LDA predicts that CuAl (space group No. 123) has a volume per atom of 13 Å³/atom. In the lab, CuAl (C2/m) shows a volume of 14.03 Å³/atom (diffraction). PBE+U gives FeHg2F6 (space group P-3m1) a volume per atom of 17 Å³/atom. GLLB-SC predicts that ordered Ga0.5Al1.5O3 (space group No. 6) (+2.4% (001) biaxial strain, out-of-plane dimension fixed) has a calculated minimum direct energy gap of 5.492 eV. In experiments on Ga0.5Al1.5O3 (alloy, R-3c), the band gap is 7.88 eV (film, XPS energy-loss onset). PBE predicts that Sr2HfTiO6 (space group Amm2) (-2% biaxial strain in the (001) plane) has a strain energy per atom of 11.06 meV/atom and a direction-averaged in-plane stress σip (positive for tension) of -6.546 GPa. LDA predicts that tetragonal CsO2 (space group No. 139) (-3.6% (001) biaxial strain, out-of-plane dimension fixed) (remark: without LO-TO splitting) has a top zone-centre optical mode of 1204 cm-1. Measurements on unstrained CsO2 (I4/mmm) find a highest zone-centre phonon of 1137 cm⁻¹ (300 K, Raman). PBE gives an isolated sheet of ordered ZrSSe0.5Te0.5 (in the Mo2S2SeTe lattice) a calculated band gap of 0.0 eV. PBE predicts that MgZrF6 (space group Fm-3m) (at 20 GPa) has a volume per atom of 14 Å³/atom. HSE06@PBE predicts that CdSe (space group No. 186) (in the CdS lattice) has a calculated band gap of 1.8 eV. When unstrained CdSe (P63mc) is measured, the band gap is 1.74 eV (300 K).